DFT results

compound & space group & case & method & remark & result & experiment \\
\hline
Rh1 Ru1 & P2/m, monoclinic & +0.75% (010) biaxial strain & GGA-PBE & - & density of states at the Fermi level 1.121 states/eV per atom; energy relative to the unstrained cell 2.765 meV/atom; mean in-plane stress, positive in tension 4.183 GPa & - \\
Nb2 Pd1 S6 & - & 2D slab, +2% in-plane biaxial strain & GGA-PBEsol & - & mean distance to the nearest neighbour 2.400 Å; height between the outermost atoms 3.573 Å; shortest distance from S to its first shell of neighbours 2.328 Å; longest distance from S to its first shell of neighbours 2.601 Å & - \\
YBi2O4Cl & P4/mmm & +2.25% biaxial strain in the (110) plane & PBE0@PBE & - & calculated band gap 3.08 eV & unstrained YBi2O4Cl (P4/mmm): band gap 2.5 eV (powder, diffuse reflectance) \\
As1 Ba1 Ca1 O6 Y1 & F-43m, cubic & - & GGA-PBE & without LO-TO splitting & highest zone-center phonon 752 cm-1 & - \\